DFT results

rock-salt TaC (space group Fm-3m), neutral C vacancy, 32-atom cell, Ta-rich by PW91 (remark: doubtful: it includes the strain energy of another functional's geometry) → defect formation energy -0.7 eV
Hf1 N2 Ti1 (space group P4/nmm), C atom occupying a N lattice site (C$_{N}$) (next to 5 Hf and 1 Ti), doped with 25% carbon by r2SCAN meta-GGA → length of lattice vector a 3.140 Å, c-axis length 8.815 Å, average bond length at the dopant site (6 nearest neighbors) 2.235 Å, relative change in volume per atom 1.879 %
N1 Ti1 by DFT (PBE) → DOS within ~0.2 eV of E$_F$ 0.410 states/eV per atom, mean Fermi velocity ⟨v$_F$⟩ 7.175 10⁵ m/s
In1 La3, thin film exposing the (111) face, ca. 9 Å thick, outermost indium exchanged for aluminum by optB88-vdW → DOS within ~0.2 eV of E$_F$ 1.413 states/eV per atom
Mo1 Se4 W1 (space group Pmmn), 2D form, 3 ML by PBE0@PBE → computed lowest direct bandgap 2.358 eV [observed: bulk Mo1 Se4 W1 (alloy, P63/mmc): smallest direct gap = 1.6 eV (80 K, reflectance)]
(10$\bar{1}$1)-oriented Ba1 Ge3 surface (space group P6$_3$/mmc), slab thickness = 11.5 Å by DFT (PBEsol) → work function Φ 3.6 eV
Al4 As5 Ga4 P3 (space group Pm), neutral antisite Al on the As sublattice (Al$_{As}$) (site 1 of 5), 32-atom cell, μ$_i$ = μ$_i$(pure element) by DFT (PBEsol) (remark: doubtful) → defect formation energy 3.0 eV
Ni, Ag at a substitutional site (Ag$_{Ni}$), 1 of 27 replaced by DFT (PBE) → DOS within ~0.4 eV of E$_F$ 1.535 states/eV per atom, spin polarization near E$_F$ -69.02 %, net μ$_{spin}$ per cell 16.49 μ_B, max. atomic spin moment m$_s$ 0.662 μ_B
(001)-oriented Co2 Ni3 surface (space group Immm), slab thickness = 18.4 Å by DFT (PBEsol) → DOS within ~0.2 eV of E$_F$ 1.238 states/eV per atom, spin polarization near E$_F$ -74.09 %, max. atomic spin moment m$_s$ 1.863 μ_B
(11$\bar{2}$0)-oriented I1 La2 Ni2 surface (space group P$\bar{6}$m2), slab thickness = 6.1 Å by DFT-LDA → DOS within ~0.2 eV of E$_F$ 1.019 states/eV per atom
(11$\bar{2}$0)-oriented wurtzite CdO surface (space group P6$_3$mc), slab thickness = 7.3 Å by DFT-LDA → ionization energy 6.3 eV
(110)-oriented Ag1 Au5 surface (space group C2/m), slab thickness = 5.4 Å by DFT (PBEsol) → work function Φ 5.1 eV